DFT results

With DFT (LDA), we obtain for MnPb₄ [Im3̄m] an electronic density of states near the Fermi level (within about 0.2 eV) of 0.641 states/eV per atom, a spin polarisation near the Fermi level of -7.92 % and a largest on-site spin moment of 3.222 μ_B.
Calculations on Ta₂WMoC₄ [Pmm2] (with the lattice vectors of Ta₂WMoN₄) with DFT (LDA) yield an electronic density of states near the Fermi level (within about 0.2 eV) of 0.532 states/eV per atom.
With r2SCAN+SOC, we obtain for WTi₅N₃ [P3m1] (with the lattice vectors of WMo₅N₃) an electronic density of states near the Fermi level (within about 0.2 eV) of 0.885 states/eV per atom.
Calculations on LaAuZn [P6̄m2] with TM yield an electronic density of states near the Fermi level (within about 0.2 eV) of 0.687 states/eV per atom and a mean Fermi velocity ⟨vF⟩ of 4.402 10⁵ m/s.
With r2SCAN+rVV10, we obtain for IrSn₂ [Fm3̄m] an electronic density of states near the Fermi level (within about 0.2 eV) of 0.392 states/eV per atom, a mean Fermi velocity ⟨vF⟩ of 8.237 10⁵ m/s, a Drude ħω_p (rms average over x, y and z) of 5.990 eV and a ⟨ρλ⟩ (orientational average) of 12.29 10⁻¹⁶ Ω m².
With vdW-DF2, we obtain for Ca₂HfZrSb₄ [P2/m] an electronic density of states near the Fermi level (within about 0.2 eV) of 0.210 states/eV per atom.
Calculations on Ti₂SnC [R3m] with DFT-r2SCAN yield an electronic density of states near the Fermi level (within about 0.2 eV) of 0.386 states/eV per atom and a mean Fermi velocity ⟨vF⟩ of 5.156 10⁵ m/s.
Calculations on Y₂NiZnSi₂ [Pmm2] with DFT-HSE06 yield an electronic density of states near the Fermi level (within about 0.2 eV) of 0.402 states/eV per atom.
With optB86b-vdW, we obtain for La₂TaNb₃Au₄ [C222] an electronic density of states near the Fermi level (within about 0.2 eV) of 1.327 states/eV per atom.
Calculations on BaCa2Zn2 [Cmmm] with DFT-PBEsol yield an electronic density of states near the Fermi level (within about 0.2 eV) of 0.976 states/eV per atom.
Calculations on MoCu₄Al₃ [P4/mmm] (with the lattice vectors of MoRu₄Al₃) with DFT-HSE06 yield an electronic density of states near the Fermi level (within about 0.2 eV) of 0.262 states/eV per atom, a spin polarisation near the Fermi level of 22.91 % and a largest on-site spin moment of 1.404 μ_B.
With DFT (LDA), we obtain for CuC₂N₂S₂ [C2/m] an electronic density of states near the Fermi level (within about 0.2 eV) of 0.773 states/eV per atom and a largest on-site spin moment of 0.001 μ_B. Measurements on CuC2N2S2 (P-1) find an ordered moment of 0.3 μB (for Cu, at 1.4 K, by neutron diffraction, on a powder).
With MS1, we obtain for TaNb₃C₂N₂ [P6̄m2] an electronic density of states near the Fermi level (within about 0.2 eV) of 0.395 states/eV per atom.
Calculations on α-VIr (under uniaxial strain of +2.4% in the [010] direction) with MS2 yield an electronic density of states near the Fermi level (within about 0.2 eV) of 0.551 states/eV per atom and a mean Fermi velocity ⟨vF⟩ of 2.957 10⁵ m/s.
Calculations on BaPdSnSi₂ [I4mm] ([001], [110] shear strain component = +4.5%) with DFT-PBEsol yield an electronic density of states near the Fermi level (within about 0.2 eV) of 0.351 states/eV per atom, an E_strain of 6.588 meV/atom and a shear stress component of 2.141 GPa.
With optB88-vdW, we obtain for SnGeSi [Imm2] an electronic density of states near the Fermi level (within about 0.2 eV) of 0.511 states/eV per atom and a mean Fermi velocity ⟨vF⟩ of 9.540 10⁵ m/s.
Calculations on Si₄GeC₃ [P4̄3m] (under biaxial strain of +1.6% in the (001) plane) with DFT-r2SCAN yield an electronic density of states near the Fermi level (within about 0.2 eV) of 0.108 states/eV per atom, an E_strain of 6.380 meV/atom and a ⟨σ∥⟩ (tension positive) of 4.959 GPa.
With TM, we obtain for 2H-VTe₂ (with the lattice vectors of MoTe₂) an electronic density of states near the Fermi level (within about 0.2 eV) of 0.302 states/eV per atom, a spin polarisation near the Fermi level of 9.29 % and a largest on-site spin moment of 0.959 μ_B.
With mBEEF, we obtain for Y₃PdMg₂ [P4/mmm] an electronic density of states near the Fermi level (within about 0.2 eV) of 0.824 states/eV per atom.
Calculations on ZrRhAl₂ [Cmcm] with MGGAC yield an electronic density of states near the Fermi level (within about 0.2 eV) of 0.524 states/eV per atom.
Calculations on Ti₂V₂CN [Imm2] with DFT-r2SCAN yield an electronic density of states near the Fermi level (within about 0.2 eV) of 0.462 states/eV per atom, a Drude ħω_p (rms average over x, y and z) of 3.223 eV and a ⟨ρλ⟩ (orientational average) of 16.43 10⁻¹⁶ Ω m².
Calculations on HfRuIr6 [P4/mmm] with DFT-HSE06 yield an electronic density of states near the Fermi level (within about 0.2 eV) of 0.611 states/eV per atom.
Calculations on EuSi₂ [P6/mmm] with M06-SX (remark: not the ground state) yield an electronic density of states near the Fermi level (within about 0.2 eV) of 0.253 states/eV per atom, a spin polarisation near the Fermi level of -21.38 % and a largest on-site spin moment of 6.714 μ_B.
With HSE06+D3(BJ), we obtain for ZrTe₂ [P6₃mc] an electronic density of states near the Fermi level (within about 0.2 eV) of 0.251 states/eV per atom.